Calculated properties

tetragonal ZrCd (#129), (001) facet, 8.9 Å film; PET-OMAD-S (machine-learned potential); surface energy 2.1 J/m^2
trigonal Ni2AgIn2 (#156), (11-20) facet, 6.4 Å film; DFT-r2SCAN; surface energy 1.1 J/m^2
monoclinic CrIrNi (#11); DFT-HSE06; calculated band gap 0.0 eV
wolframite-type MgWO4 (P2/c); DFT-PBEsol; calculated maximum gap around the Fermi energy 3.309 eV; calculated E_gap (HOMO-LUMO) 3.309 eV; vs expt.: band gap = 4.06 eV (wolframite, direct, optical absorption)
monoclinic Y3Cu4Si2 (#12), (001) facet, 15.3 Å film; DFT-r2SCAN (remark: doubtful: the cells may differ in a second way, such as a distortion that only some of them made, so their differences needn't come from the stated change); surface energy 1.2 J/m^2
monoclinic Fe3Si4 (#12), (001) facet, 4.4 Å film; DFT-r2SCAN (remark: doubtful: it includes the strain energy of another functional's geometry); surface energy 1.7 J/m^2
NiAs-type CoSb, point defect Bi(Sb), 1 in 16; DFT-r2SCAN; electronic density of states near the Fermi level (within about 0.4 eV) 0.669 states/eV per atom
Nb4V2Mo3 (P-3m1), (10-10) surface, 3.9 Å film; HISS (remark: doubtful: it includes the strain energy of another functional's geometry); surface energy 2.9 J/m^2
monoclinic Ta9VMo6 (#8), far pair; DFT (LDA); electronic density of states near the Fermi level (within about 0.4 eV) 0.921 states/eV per atom
rhombohedral Hf5TiN6 (#155), point defect B(i)^×, 48-atom cell; DFT-PBEsol; electronic density of states near the Fermi level (within about 0.4 eV) 0.279 states/eV per atom
orthorhombic Zr2V2Cu3AgGa8 (#42); MACE-MPA-0 (machine-learned potential); volume per atom 16 Å3/atom
trigonal Hf2Zr2NbS10 (#156); DFT (LDA); electronic density of states near the Fermi level (within about 0.4 eV) 0.232 states/eV per atom
ordered Hg0.75Zn0.25S, film, in (010) orientation,, about 8 Å thick (on the ordered crystal's own axes), with Te for the outermost S; DFT-r2SCAN; ionization energy 5.2 eV
rhombohedral PdNi7 (#166), (11-20) facet, 5.0 Å film; DFT-PBEsol; electronic density of states near the Fermi level (within about 0.2 eV) 1.983 states/eV per atom; electron spin polarization in an energy window around EF -82.65 %; max. atomic spin moment ms 0.852 μ_B
trigonal CoCuSnBi (#156), (11-20) facet, 4.1 Å film; HSE12; workfunction 4.4 eV
PtNi2Cu3 (Cm); DFT-r2SCAN; lowest Γ-point phonon frequency excluding acoustic modes (imaginary reported as negative) 103.3 cm-1
hexagonal Li2ZnSi (#194), (0001) facet, 12.2 Å film; DFT-r2SCAN; electronic density of states near the Fermi level (within about 0.2 eV) 0.084 states/eV per atom
rhombohedral SrSnF6 (#166); DFT-HSE06; absorption edge at α = 10 μm⁻¹ 8.349 eV; power reflection coefficient at 589 nm 3.180 %; refractive index at a wavelength of 589 nm 1.434; 589 nm extinction coefficient 0.000; refractive index at a wavelength of 193 nm 1.528; 193 nm extinction coefficient 0.000
cubic Fr2ScTlBr6 (#225), point defect I(Br), 1 in 24; PET-MAD-S 1.6 (machine-learned potential); substitution energy 0.7 eV
cubic TaMnCo2 (#225), point defect V(Mn)^×, 32-atom cell; DFT-PBEsol; electronic density of states near the Fermi level (within about 0.4 eV) 0.746 states/eV per atom; electron spin polarization in an energy window around EF 17.04 %; net spin magnetisation per cell 39.99 μ_B; max. atomic spin moment ms 3.290 μ_B
monoclinic Gd2O3 (#12), point defect Sc(Gd) (site 1 of 3), 8.33% Sc; DFT-HSE06; calculated maximum gap around the Fermi energy 5.100 eV; calculated E_gap (HOMO-LUMO) 5.100 eV; net spin magnetisation per cell 77 μ_B; max. atomic spin moment ms 6.938 μ_B; vs expt.: Gd2O3 (C2/m): optical gap = 5.1 eV (roughly, at an unstated temperature, by electron energy-loss spectroscopy, on a thinned polycrystal)
Ti3RhZn2 (P4mm), (110) surface, 8.8 Å film; BLYP (remark: doubtful: it includes the strain energy of another functional's geometry); surface energy 1.5 J/m^2
Cs2TeCl4I2 (I4/mmm), (101) surface, 12.5 Å film; DFT-HSE06; calculated band gap 2.8 eV
tetragonal PtPdNi6 (#123), point defect Mn(Pd), 1 in 4; MACE-MPA-0 (machine-learned potential); substitution energy -0.5 eV